DFT results

ZnNbF6 (Cmmm)
functional: r2SCAN
calculated band gap E_g: 1.1 eV

FeScSe3 (Fmm2)
functional: r2SCAN+rVV10
calculated band gap E_g: 0.5 eV

Fe4Rh3Ir9 (Pm-3n)
functional: r2SCAN
calculated band gap E_g: 0.0 eV

Ir2PdGe (P4/mbm)
functional: r2SCAN
calculated band gap E_g: 0.0 eV

Au3HSe2O8 (C2/m)
functional: HSE06
calculated band gap E_g: 2.1 eV

orthorhombic NbO(PO4) (Pnma)
functional: DD-RSH-CAM with spin-orbit coupling
calculated band gap E_g: 5.4 eV

Na2GaMoO4 (R-3m)
functional: r2SCAN+U
calculated band gap E_g: 2.3 eV

hexagonal BaTiS3 (P63cm)
functional: r2SCANh
calculated band gap E_g: 0.9 eV
observed: band gap 0.3 eV (hexagonal room-temperature phase, 300 K, scanning tunnelling spectroscopy)

LaNi (Cmcm)
functional: r2SCAN
calculated band gap E_g: 0.0 eV
observed: band gap 0 eV (a metal, no gap)

BaTi5Al3 (P4/mmm)
functional: r2SCAN
calculated band gap E_g: 0.0 eV

SiO2 (I-42d)
functional: HSE06
calculated band gap E_g: 7.7 eV
observed: SiO2 (phase not stated): band gap 9.0 eV (indirect)

MoO2Cl (Cm)
functional: HSE06
calculated band gap E_g: 0.0 eV

AuGaZrO4 (C2/c)
functional: r2SCAN
calculated band gap E_g: 1.6 eV

CdIn2P2Te (Imm2)
functional: r2SCAN+rVV10
calculated band gap E_g: 0.8 eV

VAsO5 (P1)
functional: DD-r2SCANH with spin-orbit coupling
calculated band gap E_g: 5.8 eV

Sc2OsCd (Pm-3m)
functional: r2SCAN+rVV10
calculated band gap E_g: 0.0 eV

NiAl3Ge3 (P-3m1)
functional: r2SCAN
calculated band gap E_g: 0.0 eV

SrMoSiO6 (P2/c), spin-unpolarized
functional: r2SCAN
calculated band gap E_g: 4.1 eV

MgSO3·5H2O (P1)
functional: HSE06
calculated band gap E_g: 6.4 eV

Ag5H2F12 (P21/c)
functional: HSE06
calculated band gap E_g: 2.5 eV

SnIr2O7 (P21/c)
functional: r2SCAN+rVV10
calculated band gap E_g: 0.1 eV

Mg4TaN4 (P-1)
functional: r2SCAN
calculated band gap E_g: 0.2 eV

WBeB (Pnma)
functional: r2SCAN
calculated band gap E_g: 0.0 eV

LaFeSiH (Pnma)
functional: r2SCAN
calculated band gap E_g: 0.1 eV
observed: LaFeSiH (ZrCuSiAs type, P4/nmm): band gap 0 eV (a metal, no gap)